With DFT (LDA), we obtain for RuS2 (space group P42/mnm) a ΔEf of -0.5 eV atom⁻¹. In experiments on RuS2 (Pa-3), the formation enthalpy is -47 kcal/mol (298 K).
Calculations on Cr₇Nb (space group I4/mmm, #139) with hybrid DFT (HSE06) yield a V/N of 12 Å³/atom.
Calculations on AuNi (space group P4/nmm, #129) (at p = 4 GPa) with DFT-PBEsol yield a calculated bandgap of 0.0 eV.
With r2SCAN+rVV10, we obtain for Cu₂LiGe (space group Fm-3m, #225) a V/N of 12 Å³/atom. Experiment gives Cu2LiGe (Fm-3m) a volume of 12.78 Å³/atom (diffraction).
With DFT-PBEsol, we obtain for Co₂Ru₂YLaB₄ (space group C222, #21) a V/N of 14 Å³/atom.
With SevenNet-l3i5 (machine-learned potential), we obtain for Cd₅OSe₄ (space group I-4m2, #119) a min. optical phonon freq. at Γ (imag. as negative) of 32.82 cm-1.
Calculations on Zn₅Ag (space group P-62m, #189) with WC yield a calculated bandgap of 0.0 eV.
With DFT-PBEsol, we obtain for WPtNi (space group P4/nmm) a ΔEf of -0.1 eV atom⁻¹.